Experiment gives SrMnO3 (P63/mmc) a volume of 11.64 Å³/atom (diffraction). According to r2SCAN+U, strontium manganite (SrMnO3) (space group C2/c, no. 15) has an atomic volume of 12.5 Å^3/atom.